Calculated properties

When a neutral aluminum interstitial in ordered La7In0.5Al0.5 [P4/mmm] (32-atom cell) is calculated with GGA-PBEsol, the near-Fermi-level density of states (DOS, window half-width ≈ 0.4 eV) is 1.310 states/eV per atom.

We ran HSE on SrCaZrPbO6 [R3] and found that its volume is 14 Å^3/atom.

We ran SOGGA on the (100) surface of SrAuP [Immm] (4.3 Å film) and found that its CBM depth below vacuum is 3.1 eV.

When Ta4NbMo [Amm2] is calculated with PET-OMAD-S (machine-learned potential), the volume is 17 Å^3/atom.

When the Ag2ZnSiO4 (100) surface [I-4] (4.9 Å film) is calculated with GGA-PBEsol, the VBM depth below vacuum is 5.6 eV.

We ran r²SCAN on Rh2Pt9Au [P4/mmm] and found that its near-Fermi-level density of states (DOS, window half-width ≈ 0.4 eV) is 1.460 states/eV per atom.

We ran BEEF-vdW on a neutral La vacancy in La3Y5S8 [R-3m] (32-atom cell) and found that its near-Fermi-level density of states (DOS, window half-width ≈ 0.4 eV) is 0.475 states/eV per atom.

When a neutral scandium antisite on the yttrium site in LaYSc2O6 [Pmn2_1] (40-atom cell) is calculated with GGA-PBEsol, the calculated widest DOS gap near the Fermi level E_F is 4.164 eV and the calculated E_gap (HOMO-LUMO) is 4.164 eV.

We ran GGA-PBEsol on a substitutional fluorine impurity at the chlorine site in a sheet of ZrSe2Cl2 (8.33% F) and found that its CBM depth below vacuum is 4.4 eV.

When the VWSn (110) surface [I4/mmm] (8.9 Å film) is calculated with HISS, the calculated band gap E_g is 0.0 eV.

We ran HSEsol on the (010) surface of CuGa2AsSe2 [Cmc21] (10.3 Å film) and found that its CBM depth below vacuum is 3.8 eV.

When the (110) surface of RuCuGa2 [P4/mmm] (6.6 Å film) is calculated with SevenNet-l3i5 (machine-learned potential), the surface formation energy is 1.1 J/m².

Experiment gives La2Sb (I4/mmm) a formation enthalpy of -293.8 kJ/mol (300 K, direct-reaction isoperibol calorimetry). We ran WC on La2Sb [I4/mmm] and found that its formation energy is -0.9 eV/atom.

When neutral hydrogen in an interstitial position in RuNi6Zn [P4/mmm] (32-atom cell) is calculated with r²SCAN+rVV10, the near-Fermi-level density of states (DOS, window half-width ≈ 0.4 eV) is 1.258 states/eV per atom.

When Ce4B3C5 [Pmm2] is calculated with SCAN (remark: doubtful: it includes the strain energy of another functional's geometry), the formation energy is -0.4 eV/atom.

When the VCrMnSi (110) surface [F-43m] (8.0 Å film) is calculated with GGA-PBEsol (remark: doubtful), the work function φ is 4.7 eV.

When Ge3BiGaTe6 [Cm] is calculated with rVV10, the near-Fermi-level density of states (DOS, window half-width ≈ 0.4 eV) is 0.372 states/eV per atom.

When TaNiAl2 [P4/mmm] is calculated with SevenNet-l3i5 (machine-learned potential) (remark: without LO-TO splitting), the highest-frequency Γ mode without LO–TO splitting is 360 cm-1.

When a neutral vacant aluminum site in NiAl [I4_1/amd] (36-atom cell, Ni-rich) is calculated with r²SCAN, the energy of formation is 1.2 eV.

When a neutral vacant iron site in FeIr4Al3 [P4/mmm] (32-atom cell) is calculated with GGA-PBEsol, the near-Fermi-level density of states (DOS, window half-width ≈ 0.4 eV) is 0.333 states/eV per atom, the spin polarization ratio near the Fermi energy is -21.03 %, the net spin magnetization integrated over the cell is 12.54 Bohr magnetons and the highest spin moment of any atom is 3.172 Bohr magnetons.

We ran HSE on K2PbMoWO8 [R3m] (remark: doubtful) and found that its CBM effective mass is 1.62 m₀.

We ran HSE on AgAu3In4O8 [R-3m] and found that its crystal density is 9.040 g/cm³, its average distance from each atom to its closest neighbor is 2.083 Å, its a is 6.629 Å, its c is 18.62 Å, its mean interatomic distance between silver and its 2 nearest neighbouring atoms is 2.124 Å and its mean interatomic distance between gold and its 2 nearest neighbouring atoms is 2.036 Å.

We ran r²SCAN+D4 on a sheet of AgSb2F12 [P-1] (2 layers) and found that its work function φ is 9.9 eV.

When the Ta4MnSi (101) surface [P4/mcc] (7.8 Å film) is calculated with GGA-PBEsol, the work function φ is 4.3 eV.

When the RhNi3Si2 (010) surface [Pmc2_1] (13.8 Å film) is calculated with optPBE-vdW, the work function φ is 4.8 eV.

When the Sc4PS4 (110) surface [I4/m] (5.8 Å film) is calculated with HSEsol, the work function φ is 3.6 eV.

When NaCl-type NpS is calculated with LDA+U, the net magnetic moment μ is 2.2 μB per atom.

When a substitutional molybdenum impurity at the niobium site (site 1 of 2) in ZrNb2WN4 [P3m1] (1 in 8) is calculated with vdW-DF3-opt1, the substitution energy E_sub is 1.8 eV.

When a substitutional indium impurity at the lead site in Pb2TiNbO6 [Fm-3m] (1 in 8) is calculated with r²SCAN, the a is 7.993 Å, the average distance from the dopant site to its 12 nearest neighbors is 2.883 Å and the per-atom volume change ΔV/V_0 is -0.117 %.

When a neutral lanthanum interstitial in LaAu6Si2 [P4/mmm] (36-atom cell, from the pure elements) is calculated with BEEF-vdW (remark: doubtful: it includes the strain energy of another functional's geometry), the energy of formation is 3.4 eV.

We ran HSE on RbKAlF5 [Pmmm] and found that its calculated widest DOS gap near the Fermi level E_F is 8.330 eV and its calculated E_gap (HOMO-LUMO) is 8.330 eV.

When the MgIrO4 (001) surface [P2_1/c] (10.0 Å film) is calculated with SG4, the near-Fermi-level density of states (DOS, window half-width ≈ 0.2 eV) is 0.722 states/eV per atom.